DFT results

At the PBE level, tetragonal SrPbTi2O6 (I4mm, tetragonal) (remark: without LO-TO splitting) shows a highest zone-center phonon of 792 cm-1.
According to PET-MAD-S 1.6 (machine-learned potential), cubic CsO4Cl (F-43m, cubic) (+2.4% biaxial strain in the (001) plane) (remark: without LO-TO splitting) has a highest zone-center phonon of 1078 cm-1.
According to PET-OMat-S (machine-learned potential), trigonal Al3NPAs (P3m1, trigonal) (remark: without LO-TO splitting) has a highest zone-center phonon of 657 cm-1.
According to PBE, cubic dirhodium phosphide (Fm-3m, cubic) (remark: without LO-TO splitting) has a highest zone-center phonon of 315 cm-1.
According to PET-MAD-S 1.6 (machine-learned potential), Ag3In3PbSb (Pm) (remark: without LO-TO splitting) has a highest zone-center phonon of 168 cm-1.
At the PBEsol level, trigonal calcium digermanide (P-3m1, trigonal) (remark: without LO-TO splitting) shows a highest zone-center phonon of 237 cm-1.
At the PET-OMat-S (machine-learned potential) level, orthorhombic TlInTi2S6 (Pmm2, orthorhombic) (remark: doubtful: it relaxed to a cell whose proportions differ from the given one's by over 8%; without LO-TO splitting) shows a highest zone-center phonon of 506 cm-1.
According to PET-OMat-S (machine-learned potential), cubic W2CoSi (F-43m, cubic) (remark: without LO-TO splitting) has a highest zone-center phonon of 256 cm-1.
According to PBEsol, hexagonal RbAuTe2 (P6_3/mmc, hexagonal) (on the lattice of RbYTe2) (remark: without LO-TO splitting) has a highest zone-center phonon of 111 cm-1.
In experiments on BeSe (F-43m), the highest zone-centre phonon is 501 cm⁻¹ (film, Raman scattering). According to revPBE+D3(BJ), BeSe (P42/mnm) (remark: without LO-TO splitting) has a highest zone-center phonon of 588 cm-1.
At the PET-OMAD-S (machine-learned potential) level, rhombohedral Ga2PSb (R3m, rhombohedral) (on the lattice of Ga2AsSb) (remark: without LO-TO splitting) shows a highest zone-center phonon of 315 cm-1.
At the LDA level, Al3BSb2As2 (Pmm2) (remark: without LO-TO splitting) shows a highest zone-center phonon of 542 cm-1.
At the PET-OMAD-S (machine-learned potential) level, Ta2SiC (P4/mmm) (remark: without LO-TO splitting) shows a highest zone-center phonon of 504 cm-1.
According to PBE, Cd2SeTe (R3m) (+2% biaxial strain in the (0001) plane, other dimensions held) (remark: without LO-TO splitting) has a highest zone-center phonon of 156 cm-1.
Experiment gives HfO2 (monoclinic, P21/c) a highest zone-centre phonon of 774 cm⁻¹ (highest Raman-active mode, Raman spectroscopy). At the PBE level, rutile hafnia (remark: without LO-TO splitting) shows a highest zone-center phonon of 778 cm-1.
As measured, unstrained C (graphite, P63/mmc) has a highest zone-centre phonon of 1588 cm⁻¹ (E1u infrared-active mode, infrared spectroscopy). At the rVV10 level, graphite (C) (P63/mmc) (+3% biaxial strain in the (0001) plane) (remark: without LO-TO splitting) shows a highest zone-center phonon of 1330 cm-1.
Experimentally, InN (F-43m) has a highest zone-centre phonon of 457 cm⁻¹ (film, Raman scattering). At the GFN1-xTB (tight binding) level, wurtzite InN (P63mc) (-2.25% biaxial strain in the (10-10) plane, other dimensions held) (remark: without LO-TO splitting) shows a highest zone-center phonon of 454 cm-1.
At the LDA level, rhombohedral Ga2AsBr (R3m, rhombohedral) (-1% biaxial strain in the (0001) plane) (remark: without LO-TO splitting) shows a highest zone-center phonon of 291 cm-1.
According to SevenNet-0 (machine-learned potential), orthorhombic Sr2OCl2 (Cmmm, orthorhombic) (remark: without LO-TO splitting) has a highest zone-center phonon of 396 cm-1.
Measurements on unstrained CdTe (F-43m) find a highest zone-centre phonon of 141 cm⁻¹ (Raman scattering). According to PBE, zinc-blende cadmium telluride (+0.5% uniaxial strain along [111]) (remark: without LO-TO splitting) has a highest zone-center phonon of 130 cm-1.
At the MACE-MPA-0+D3(BJ) (machine-learned potential) level, orthorhombic SnTeO4 (Cmmm, orthorhombic) (remark: without LO-TO splitting) shows a highest zone-center phonon of 606 cm-1.
According to PET-OMat-S (machine-learned potential), L10 NiFe (P4/mmm, tetragonal) (at 9 GPa) (remark: without LO-TO splitting) has a highest zone-center phonon of 324 cm-1.
When PbTiO3 (P4mm) is measured, the highest zone-centre phonon is 794 cm⁻¹ (tetragonal, single crystal, A1(LO3) mode, Raman). According to PBEsol, tetragonal PbTiO3 (P4mm) (remark: without LO-TO splitting) has a highest zone-center phonon of 653 cm-1.
According to PBEsol, rhombohedral TaNb2N3 (R32, rhombohedral) (-1% biaxial strain in the (0001) plane) (remark: without LO-TO splitting) has a highest zone-center phonon of 591 cm-1.
As measured, Si0.75Ge0.25 (diamond-type random alloy, Fd-3m) has a highest zone-centre phonon of 502 cm⁻¹ (film, 300 K, Raman scattering). At the GFN1-xTB (tight binding) level, monoclinic GeSi3 (C2, monoclinic) (remark: without LO-TO splitting) shows a highest zone-center phonon of 468 cm-1.
At the PET-MAD-S 1.6 (machine-learned potential) level, a nanosheet of germanium diselenide (+3.2% biaxial strain in its plane) (remark: without LO-TO splitting) shows a highest zone-center phonon of 287 cm-1.
At the EAM (force field) level, hcp aluminum (+1% biaxial strain in the (0001) plane, other dimensions held) (remark: without LO-TO splitting) shows a highest zone-center phonon of 290 cm-1.
At the MACE-MPA-0 (machine-learned potential) level, tetragonal LiLaZn4Ge4 (P4mm, tetragonal) (remark: without LO-TO splitting) shows a highest zone-center phonon of 224 cm-1.
At the PET-OMAD-S (machine-learned potential) level, orthorhombic WMoN2 (Pmm2, orthorhombic) (remark: without LO-TO splitting) shows a highest zone-center phonon of 536 cm-1.
In experiments on GaSb (F-43m), the highest zone-centre phonon is 225.6 cm⁻¹ (zinc blende, Raman scattering). According to PBEsol, zinc-blende gallium antimonide (F-43m, cubic) (remark: without LO-TO splitting) has a highest zone-center phonon of 225 cm-1.
At the SevenNet-l3i5 (machine-learned potential) level, orthorhombic CrMnBi2 (Pnnm, orthorhombic) (remark: without LO-TO splitting) shows a highest zone-center phonon of 176 cm-1.
According to PBEsol, orthorhombic NbWO4 (Cmmm, orthorhombic) (remark: without LO-TO splitting) has a highest zone-center phonon of 706 cm-1.